Computed values

[r²SCAN+U] rhombohedral Ag5Fe3O8 [#166]: max. atomic moment = 4.00 μ_B, Js = 0.00 T, energy advantage of parallel spin alignment over the best alternative arrangement = -11 meV per magnetic atom
[r²SCAN with spin-orbit coupling] trigonal AlBaGeH [#156]: valence-band-edge spin splitting calculated with r²SCAN = 22 meV, Rashba spin-orbit coupling strength at the top of the valence band in r2SCAN = 0.02 eV Å, r2SCAN spin splitting at the conduction band minimum = 18 meV, ΔE_valley (VBM, r2SCAN) = 0.000 meV
[r²SCAN+rVV10] monoclinic Fe2O5Te [#4]: heat of formation = -1.39 eV atom⁻¹
[hybrid DFT (HSE06)] scheelite-type BiF4Li: cell volume per atom = 13.1 Å³/atom [lab value: volume 13.25 Å³/atom (diffraction)]
[DFT (r2SCAN)] SrSi2 [P-3m1]: heat of formation = -0.42 eV atom⁻¹ [lab value: SrSi2 (I41/amd): formation enthalpy -120.9 kJ/mol, or -0.4177 eV/atom (298 K, Knudsen effusion mass spectrometry and weight loss)]
[r²SCAN+rVV10] KB(OH)4 [I4cm]: cell volume per atom = 9.2 Å³/atom
[hybrid DFT (HSE06)] cubic AgCl6LuRb2 [#225]: heat of formation = -1.97 eV atom⁻¹
[DFT (r2SCAN)] tetragonal Co8Cu3Ni3 [#123] (remark: the magnetic order is undecided): max. atomic moment = 2.00 μ_B, Js = 0.00 T, spin polarization ratio at the Fermi energy (absolute value) = 0.0 %, energy advantage of parallel spin alignment over the best alternative arrangement = 0.0 meV per magnetic atom
[r²SCAN+rVV10] spinel Co2LiO4: cell volume per atom = 8.8 Å³/atom
[DFT (PBE)] orthorhombic Al2BeS3Se [#46]: heat of formation = -0.97 eV atom⁻¹
[DD-r²SCANH with spin-orbit coupling] hexagonal CsO2Tl [#194]: computed Eg = 2.74 eV
[hybrid DFT (HSE06)] monoclinic Lu3N2O4Ta [#4]: heat of formation = -2.77 eV atom⁻¹
[DFT (r2SCAN)] triclinic MgMo3S4 [#2]: heat of formation = -0.98 eV atom⁻¹
[DFT (r2SCAN)] trigonal C4Hf5 [#164], without spin polarization: cell volume per atom = 13.8 Å³/atom
[DFT (PBE)] monoclinic F6MgSn2 [#15]: mass per unit volume = 3.22 g/cm3, signed distance to the hull of all other phases (positive above) = 15 meV atom⁻¹, cohesive energy = 4.31 eV atom⁻¹
[hybrid DFT (HSE06)] monoclinic HfNO3Ta [#7]: computed Eg = 3.75 eV [lab value: Ta0.5Hf0.5N0.5O1.5 (alloy, P21/c): band gap 2.27 eV (diffuse reflectance)]
[DFT (r2SCAN)] monoclinic B2LiRh2 [#15]: heat of formation = -0.31 eV atom⁻¹
[DD-r²SCANH with spin-orbit coupling] trigonal I7Sc3Se [#156]: computed Eg = 2.84 eV
[PBEsol+DMFT at 600 K with a fixed double counting, paramagnetic] cubic C18CuLu10Mn12 [#217], double counting: fixed, kelvin: 600: Eg (DMFT, paramagnetic) = 0.0 eV, DMFT mass enhancement 1/Z = 1.3, DMFT Sommerfeld coefficient per mole of formula units = 58.8 mJ/(mol K²), largest long-lived local moment along one axis in paramagnetic DMFT = 0.3 μ_B, largest instantaneous local magnetic moment along one axis from DMFT = 1.94 μ_B
[hybrid DFT (HSE06)] Rb2Ge5S11 [P1]: computed Eg (direct) = 2.95 eV
[DFT (r2SCAN)] lithiated spinel LiO2V: net spin moment = 0.00 μ_B/atom
[a fit to the RPA's screening (on r²SCAN's bands)] defect chalcopyrite HgIn2Se4: range-separation parameter μ = 1.18 Å⁻¹
[DFT (r2SCAN)] cubic F6IrRbTc [#216]: cell volume per atom = 17.2 Å³/atom
[DFT (r2SCAN)] hexagonal ordered Cs0.25Li0.75Cl [#190]: net spin moment = 0.00 μ_B/atom
[r²SCAN+rVV10] trigonal BaCd2P2 [#164]: computed Eg (direct) = 1.24 eV [lab value: band gap 1.46 eV (powder, photoluminescence)]
[r²SCAN+U] rhombohedral BaNi2O8V2 [#148]: max. atomic moment = 1.68 μ_B, Js = 0.00 T, energy advantage of parallel spin alignment over the best alternative arrangement = -24 meV per magnetic atom [lab value: ordered moment 1.55 μB (for Ni, at 8 K, by neutron diffraction, on a powder)]
[r²SCAN with independent particles and HSE06's gap, at long wavelengths] vacancy-ordered double perovskite Cl6Rb2Sn, gap: HSE06, wavelength: 589, thickness: 500: static refractive index in the independent-particle approximation = 1.71, long-wavelength birefringence in the independent-particle approximation = 0.000 [lab value: refractive index 1.658 (at 589 nm)]
[DFT (r2SCAN)] Fe4BP [Pmn21]: max. atomic moment = 2.55 μ_B, Js = 1.56 T, spin polarization ratio at the Fermi energy (absolute value) = 69 %, energy advantage of parallel spin alignment over the best alternative arrangement = 5 meV per magnetic atom
[r²SCAN+rVV10] orthorhombic UO2(OH)2·H2O [#30]: heat of formation = -1.91 eV atom⁻¹ [lab value: UO3(H2O)2 (phase not stated): formation enthalpy -446.2 kcal/mol (298 K)]
[DFT (r2SCAN)] MnSO4 [Imma]: mass per unit volume = 3.04 g/cm3, cohesive energy = 4.62 eV atom⁻¹ [lab value: MnSO4 (α, Cmcm): density 3.47 g/cm³ (X-ray density, from lattice constants)]
[r²SCAN+rVV10] orthorhombic AuLiSe [#63]: mass per unit volume = 7.21 g/cm3, signed distance to the hull of all other phases (positive above) = 96 meV atom⁻¹, cohesive energy = 3.36 eV atom⁻¹
[r²SCAN+rVV10] orthorhombic Ca2S5Y2 [#38]: heat of formation = -2.40 eV atom⁻¹